First-principles data

1. SnCd4Se2Te3 (R3m): AM05 (remark: doubtful: it includes the strain energy of another functional's geometry) energy of formation -0.36 eV/atom
2. V6RuPd (Pm-3): SCAN calculated band gap 0.00 eV
3. beta-Nb2N (P-31m): DFT-HSE06 calculated band gap 0.00 eV; vs experiment: Nb2N (hexagonal, P63/mmc): band gap 0 eV (a metal, no gap)
4. SrMgAgSn2 (I-4m2): PBEsol+D3(BJ) energy of formation -0.50 eV/atom
5. In2BP3 (Imm2): DFT-PBEsol energy of formation -0.07 eV/atom
6. SrSnTe2 (Cm): DFT-PBEsol volume 34.3 Å³/atom
7. LaNi2P2 (I4/mmm), under 2.5 GPa pressure: DFT-HSE06 calculated band gap 0.00 eV; vs experiment: LaNi2P2 (I4/mmm) at ambient pressure: band gap 0 eV (metallic, no gap)
8. K3Bi3Te2SSe3 (Cm): DFT-r2SCAN (remark: without LO-TO splitting) top optical phonon 197 cm-1
9. V2TiSiC4 (P3m1), lattice parameters set to Ta2TiSiC4 values: LAK calculated band gap 0.00 eV
10. CdHOBr (P63mc): r2SCAN+D3(BJ) (remark: without LO-TO splitting) top optical phonon 3708 cm-1
11. Ba3Sc4O9 (R-3m): DFT-HSE06 volume 14.3 Å³/atom
12. KLiMgTe2 (P3m1): LDA+U lowest optical phonon at the zone centre (negative if imaginary) 58.12 cm⁻¹, mean electronic relative permittivity 5.052, long-wavelength refractive index (mean over directions) 2.248, birefringence (extraordinary less ordinary index) -0.061